Computed values

r²SCAN predicts that TiGe2N4 in P63/mmc has a volume of 11.5 Å³/atom.
r²SCAN predicts that Y3MoN5 in Pnma has a volume of 15.2 Å³/atom.
r²SCAN gives AlRhZrO5 in Pc a volume of 10.1 Å³/atom.
r²SCAN predicts that Hf2B in Pnma has a volume of 16.2 Å³/atom.
r²SCAN+rVV10 predicts that Ag$_2$CuO(SeO$_3$) in P2$_1$/m has a volume of 13.4 Å³/atom.
r²SCAN predicts that NiSbAs in Cc has a volume of 20.4 Å³/atom.
r²SCAN gives lithium superoxide in Cccm a volume of 11.6 Å³/atom. Experimentally, LiO2 (Fm-3m) has a volume of 8.59 Å³/atom (diffraction).
r²SCAN gives the barium iridium sulfide Ba$_2$Ir$_2$S$_5$ in R$\bar{3}$m a volume of 21.8 Å³/atom.
r²SCAN gives TaSiO$_4$ in P$\bar{1}$ a volume of 12.6 Å³/atom.
r²SCAN+rVV10 gives BiGeSe$_4$ in Pbcn a volume of 27.7 Å³/atom.
r²SCAN gives Ti4MnAl3 in P4/mmm (no spin) a volume of 15.2 Å³/atom.
r²SCAN predicts that scandium orthoarsenate in I4$_1$md has a volume of 10.6 Å³/atom.
r²SCAN+U predicts that MnTi$_2$GeO$_6$ in P$\bar{1}$ has a volume of 11.7 Å³/atom.
r²SCAN predicts that the magnesium iron arsenide MgFeAs in P4/nmm (NM calculation) has a volume of 15.1 Å³/atom.
r²SCAN gives Ta4Ge in Cmmm a volume of 17.4 Å³/atom.
r²SCAN+rVV10 gives GeIrF$_8$ in Cc a volume of 12.0 Å³/atom.
r²SCAN predicts that CaPtOF$_2$ in Pmm2 has a volume of 13.3 Å³/atom.
r²SCAN+rVV10 predicts that the bismuth gold scandium oxide BiAuSc$_2$O$_6$ in Imm2 has a volume of 12.4 Å³/atom.
r²SCAN gives MnRu in Pmma (no spin) a volume of 12.0 Å³/atom.
r²SCAN gives ZrAu2Al2 in C2/m a volume of 17.5 Å³/atom.
r²SCAN+rVV10 gives RhVS4 in P2/c a volume of 18.3 Å³/atom.
r²SCAN predicts that InNb3O6 in Immm has a volume of 12.6 Å³/atom.
r²SCAN gives Ba3ZrO5 in C2 a volume of 18.1 Å³/atom.
r²SCAN gives intermetallic WGa in Cmce a volume of 17.1 Å³/atom.